DFT results

compound & symmetry & case & lab value & method & remark & result \\
\hline
Pd$_{5}$SnP & P4/mmm & - & - & r2SCAN & - & heat of formation -0.55 eV atom⁻¹ \\
Mn$_{2}$Fe$_{3}$Co$_{2}$ & Cm & - & - & r2SCAN & doubtful & heat of formation -0.01 eV atom⁻¹ \\
In$_{2}$CuSb & Amm2 & - & - & r2SCAN & - & mean Fermi velocity ⟨v$_{F}$⟩ 7.341 10⁵ m/s \\
CrGeO$_{3}$ & Pmma & no spin & - & r2SCAN+rVV10 & - & cell volume per atom 10.2 Å^3/atom \\
Pb$_{5}$ZnSTe$_{5}$ & P3m1 & on the lattice of Hg5ZnSTe5 & - & r2SCAN & doubtful: the gap is so narrow that the bands may be crossed or inverted & calculated E$_{gap}$ 0.13 eV \\
YTiPt$_{6}$ & P4/mmm & - & - & HSE06 & - & N(E) within ~0.2 eV of E$_{F}$ 0.337 states/eV per atom \\
MnFe$_{4}$Al$_{3}$ & P4/mmm & - & - & r2SCAN & doubtful: it relaxed to a cell whose proportions differ from the given one's by over 8% & N(E) within ~0.2 eV of E$_{F}$ 0.674 states/eV per atom; spin polarisation in the vicinity of the Fermi level -39.96 %; c$_{11}$ 102.5 GPa; c$_{12}$ 182.1 GPa; c$_{13}$ 62.71 GPa; c$_{33}$ 226.2 GPa \\
CuGa$_{2}$PSe$_{2}$ & I-4m2 & - & - & AM05 & - & calculated smallest direct gap 0.199 eV \\
silver fluoride (AgF) & - & sheet, -2% biaxial strain in its plane & - & r2SCAN & - & valence band maximum below the vacuum level 6.22 eV \\
TaNb$_{6}$ & I4/mmm & - & - & GFN1-xTB (tight binding) & - & cell volume per atom 18.7 Å^3/atom \\
SrCuSeF & P4/nmm & - & volume 18.25 Å³/atom (diffraction) & LDA & - & cell volume per atom 16.8 Å^3/atom \\
W2CoRh & P1 & - & - & HSE06 & - & calculated E$_{gap}$ 0.00 eV \\
Ta$_{4}$V$_{5}$ & I4/mmm & - & - & PBEsol & - & cell volume per atom 15.1 Å^3/atom \\
Y$_{2}$CBrCl & Cm & Cm order & - & r2SCAN+D3(BJ) & - & heat of formation -1.81 eV atom⁻¹ \\
Co$_{3}$PtNi$_{2}$ & P2/m & +0.75% uniaxial strain along [010] & - & PET-OMat-S (machine-learned potential) & - & strain energy per atom 0.619 meV atom⁻¹; tension-positive uniaxial stress 2.162 GPa \\
Cs$_{2}$SO$_{3}$ & P-3m1 & - & - & OFR2 & - & calculated E$_{gap}$ 4.42 eV \\
4H-silicon carbide & - & started as P63mc & - & r2SCAN & - & relative energy E$_{rel}$ (reference: P3m1 structure) 0.02 meV atom⁻¹ \\
Ca$_{4}$NiCu$_{3}$ & Pmm2 & - & - & PET-OMat-S (machine-learned potential) & - & cell volume per atom 23.1 Å^3/atom \\
Sc$_{3}$Ni$_{4}$Zn$_{2}$ & C2/m & - & - & PBEsol & - & cell volume per atom 14.3 Å^3/atom \\
Ga$_{2}$Sn$_{4}$BiAs & Aem2 & - & - & r2SCAN+SOC & - & calculated E$_{gap}$ 0.00 eV \\
ordered In$_{0.5}$Al$_{0.5}$P$_{0.5}$Sb$_{0.5}$ & P222$_{1}$ & - & - & PBE0-1/3 & - & calculated E$_{gap}$ 2.00 eV \\
Ni$_{3}$Ga & I4/mmm & - & - & PBEsol & - & c$_{13}$ 194.8 GPa; c$_{33}$ 237.7 GPa; c$_{44}$ 128.1 GPa; VRH Poisson's ratio 0.345; v$_{L}$ (polycrystal) 5.720 km/s; S-wave velocity of the polycrystalline material 2.783 km/s \\
TiNi4Al5 & P4/mmm & - & - & SevenNet-0 (machine-learned potential) & - & cell volume per atom 12.9 Å^3/atom \\
InMnGaBr$_{6}$ & P312 & - & - & TASK & - & largest local magnetic moment (spin contribution) 4.596 Bohr magnetons \\